Computed values

| crystal | space group | case | experiment | method | remark | result |
|---|---|---|---|---|---|---|
| KLi6BiO6 | R-3m | +1.5% uniaxial strain along [1-100], other dimensions held | - | PBE | - | mean electron effective mass 0.50 m_e |
| Li4YTaO6 | C2 | +2.4% uniaxial strain along [100] | - | PBEsol | - | longest distance from O to its first shell of neighbours 2.492 Å; mean transverse strain -0.443 % |
| KLaTi2O6 | P4/mmm | started as Amm2 | - | PBEsol | - | lattice constant a 3.887 Å; lattice constant c 7.804 Å; density 5.208 g/cm³; mean distance to the nearest neighbour 2.092 Å; shortest distance from Ti to another atom 1.903 Å |
| monoclinic PbGe₃Si₂N₈ | Pm | under uniaxial strain of -3.6% in the [010] direction, other dimensions fixed | - | PBE | - | mean electron effective mass 0.36 m_e |
| trigonal Pb₃Si₃CGe₅ | P3m1 | - | - | PET-OMat-S (machine-learned potential) | - | bulk modulus 52 GPa |
| Fe14CoNi | Cmmm | - | - | SevenNet-0 (machine-learned potential) | - | formation energy -0.07 eV/atom |
| rhombohedral W₂CSi | R-3m | - | - | r²SCAN | - | density of states within about 0.2 eV of the Fermi level 0.515 states/eV per atom; mean Fermi velocity 5.261 10⁵ m/s |
| tetragonal SnSi₄Ge₅ | I-4m2 | - | - | PBE | - | volume 23.4 Å³/atom |
| Co2OS | P-6m2 | - | - | PBEsol | without LO-TO splitting | highest zone-center phonon frequency 430 cm-1 |
| orthorhombic Ba₂TiPbO₆ | Amm2 | -4.5% uniaxial deformation along [100] | - | r2SCAN+rVV10 | - | hole mass (harmonic mean over directions) 0.808 m_e; energy relative to the unstrained cell 18.52 meV/atom; uniaxial stress, positive in tension -8.823 GPa |
| rhombohedral In₃GaO₆ | R3 | -2.4% uniaxial deformation along [0001] | - | PET-MAD-S 1.6 (machine-learned potential) | - | volume 11.7 Å³/atom |
| tetragonal ScGaN₂ | P-4m2 | +1.5% uniaxial deformation along [100] | - | LDA | - | mean electron effective mass 0.34 m_e |
| monoclinic zirconium silicate | P2 | - | ZrSiO4 (I41/amd): volume 10.90 Å³/atom (diffraction) | PBEsol | - | volume 16.9 Å³/atom |
| cubic Sn₃Ge₅ | P-43m | - | - | PBEsol | - | shear modulus (Hill average) 33.69 GPa; Young's modulus (Hill average) 84.22 GPa; elastic constant C11 88.49 GPa; elastic constant C12 39.93 GPa; elastic constant C44 41.95 GPa; Poisson's ratio (Hill average) 0.250 |
| monoclinic Co₂PtNiSi₄ | Pm | ε_biax = -1% in the (001) plane | - | PBE | - | volume 12.7 Å³/atom |
| hexagonal SnGe | P6₃mc | - | - | PET-MAD-S 1.6 (machine-learned potential) | - | shear modulus (Hill average) 27.33 GPa; Young's modulus (Hill average) 69.54 GPa; elastic constant C11 90.04 GPa; elastic constant C12 37.72 GPa; elastic constant C13 23.82 GPa; elastic constant C33 106.9 GPa |
| rhombohedral Fe₂PBr | R-3m | under 9 GPa pressure | - | PBEsol | - | lattice constant a 3.353 Å; lattice constant c 16.64 Å; density 6.842 g/cm³; mean distance to the nearest neighbour 2.277 Å; shortest distance from Br to its first shell of neighbours 2.683 Å; longest distance from Br to its first shell of neighbours 2.683 Å |
| hexagonal gallium(II) sulfide | P6₃mc | - | GaS (hexagonal, P63/mmc): density 3.75 g/cm³ | PBE+D3(BJ) | - | lattice constant a 3.591 Å; lattice constant c 30.82 Å; density 3.928 g/cm³; mean distance to the nearest neighbour 2.341 Å; shortest distance from S to its first shell of neighbours 2.341 Å; longest distance from S to its first shell of neighbours 2.341 Å |
| hexagonal HfZrN₂ | P-6m2 | under uniaxial strain of +1% in the [1-100] direction, other dimensions fixed | - | AM05 | - | density of states within about 0.2 eV of the Fermi level 0.268 states/eV per atom |
| trigonal GaAlN₂ | P3m1 | ε_biax = -1% in the (0001) plane | - | PBEsol | - | calculated smallest direct gap 2.856 eV |
| Ge2Zn2SeTe3 | P4/mmm | - | - | LDA | - | formation energy -0.14 eV/atom |
| orthorhombic TiTaMo₄ | Amm2 | - | - | PET-OMat-S (machine-learned potential) | without LO-TO splitting | highest zone-center phonon frequency 267 cm-1 |
| orthorhombic titanium monosilicide | Cmmm | - | - | PBE | - | volume 14.7 Å³/atom |
| hexagonal IrCo₃ | P-6m2 | ε_biax = -2% in the (0001) plane | - | PBEsol | - | strain normal to the (0001) plane 1.263 % |
| monoclinic CoNi₂B₃ | C2/m | under 6 GPa pressure | - | rSCAN | - | density of states within about 0.4 eV of the Fermi level 0.335 states/eV per atom |
| MoWN2 | P3m1 | +0.5% biaxial strain in the (10-10) plane | - | PET-OMAD-S (machine-learned potential) | - | energy relative to the unstrained cell 1.066 meV/atom; mean in-plane stress, positive in tension 3.284 GPa |
| InGa3Se4 | P3m1 | +2.4% uniaxial strain along [11-20] | - | PET-OMAD-S+D3(BJ) (machine-learned potential) | - | volume 24.1 Å³/atom |
| tetragonal CsPbBr₂I | P4/mmm | ε_biax = +1.6% in the (100) plane | - | PET-OMat-S (machine-learned potential) | - | volume 47.6 Å³/atom |
| orthorhombic ZrTiSi₂ | Pmn2₁ | ε_biax = -0.8% in the (001) plane | - | PBE | - | density of states within about 0.2 eV of the Fermi level 0.304 states/eV per atom; energy relative to the unstrained cell 2.216 meV/atom; mean in-plane stress, positive in tension -2.556 GPa |
| tetragonal SrCaRu₂O₆ | I-42m | - | - | SevenNet-l3i5 (machine-learned potential) | without LO-TO splitting | highest zone-center phonon frequency 560 cm-1 |
| tetragonal In₅PAs₄ | I-4m2 | +1.5% uniaxial deformation along [110] | - | r²SCAN | - | mean transverse strain -0.518 % |
| rhombohedral GaAlAsSb | R3m | ε_biax = +2.4% in the (0001) plane | - | PBEsol | - | strain normal to the (0001) plane -1.253 % |